Simulation summary

According to PET-OMAD-S (machine-learned potential), Au (Fm-3m) (at 1.5 GPa) has an atomic volume of 16.8 Å³/atom. In the lab, Au (Fm-3m) at ambient pressure shows a volume of 16.96 Å³/atom (diffraction).
According to LDA, Mg₂Zn intermetallic (Fm3̄m) has an atomic volume of 20.9 Å³/atom.